Simulation summary

Task: estimate the optPBE-vdW result for a neutral Tl vacancy (V_Tl) (site 2 of 2) in Tl2BiAsTe4 [P2/m] (32-site supercell, all Δμ = 0 relative to the elemental phases) (remark: doubtful: it includes the strain energy of another functional's geometry).
Answer: defect formation energy 0.96 eV

Q: What does rev-vdW-DF2 give for the (001) surface of Ta10Nb [C2/m] (21.3 Å film) (remark: doubtful: it includes the strain energy of another functional's geometry)?
A: The specific surface energy is 2.96 J m⁻².

Task: estimate the r2SCAN meta-GGA result for In incorporated on the Zn sublattice (In_Zn) (site 1 of 2) in BeZn3O4 [Pmn21] (substituted fraction x = 1/12).
Answer: substitution energy E_sub 1.54 eV

Task: estimate the evGW0@r2SCAN result for spinel nickel orthogermanate.
Answer: calculated widest band gap in the vicinity of the Fermi level 3.880 eV and calculated gap between the highest occupied and lowest unoccupied levels 3.880 eV

Q: What does HSE06 hybrid DFT give for the (010) surface of In2TiF6 [C2/m] (15.0 Å film)?
A: The calculated energy band gap is 2.30 eV.

Q: What does DFT (PBEsol) give for cubic BZO [Pm-3m]?
A: The cell volume per atom is 14.7 Å³/atom.
In the lab, it shows a volume of 14.73 Å³/atom (diffraction).

Task: estimate the DFT (PBEsol) result for a neutral Si vacancy (V_Si) in Sr2CaPt7Si2 [C2/m] (36-site supercell, all Δμ = 0 relative to the elemental phases).
Answer: defect formation energy 1.84 eV

Task: estimate the r2SCAN meta-GGA result for a neutral Ge vacancy (V_Ge) in Ba2GeBi5 [I4mm] (32-site supercell).
Answer: average outward movement of the atoms coordinating the defect site -0.073 Å

Q: What does PBEsol+DMFT give for Ru2CoAg [P3m1]?
A: The long-time d-shell moment in the paramagnet (maximum over sites) is 0.707 Bohr magnetons, the largest instantaneous d-shell magnetic moment is 1.616 Bohr magnetons and the quasi-particle mass in units of the bare band mass is 1.705.

Task: estimate the HSE06+D3(BJ) result for a two-dimensional crystal of Pt3TeSe5 [R3] (1-layer-thick film).
Answer: calculated smallest valence-to-conduction band gap at the same k-point 1.931 eV

Q: What does vdW-DF3-opt1 give for a neutral B vacancy (Vac_B) in NbVB [I4/mmm] (30-site supercell, all Δμ = 0 relative to the elemental phases) (remark: doubtful: it includes the strain energy of another functional's geometry)?
A: The defect formation energy is 3.35 eV.

Task: estimate the PET-MAD-S 1.6 (machine-learned potential) result for Nb incorporated on the Ag sublattice (Nb_Ag) (site 2 of 2) in Ag3PSe4 [Pmn21] (substituted fraction x = 1/12).
Answer: substitution energy E_sub 0.16 eV

Task: estimate the r2SCAN meta-GGA result for PtNi2Al3 [P-3m1].
Answer: mean density of states in a window of roughly ±0.4 eV centred on E_F 0.409 states/eV per atom

Q: What does r2SCAN meta-GGA give for a neutral Al-on-As antisite defect (Al_As) (site 2 of 4) in In4Al3As4Sb3 [Cm] (42-site supercell) (remark: doubtful: the moment doesn't fit the electron count, so bands are partly filled on this k-mesh)?
A: The calculated gap between the highest occupied and lowest unoccupied levels is 0.000 eV.

Q: What does PET-OMat-S (machine-learned potential) give for a neutral W vacancy (V_W) in WMoAl2 [P4mm] (32-site supercell, all Δμ = 0 relative to the elemental phases)?
A: The defect formation energy is 2.69 eV.

Task: estimate the EV93 result for a Co3Pt4Ni(100) slab [I4/mmm] (film thickness 9.4 Å).
Answer: calculated energy band gap 0.00 eV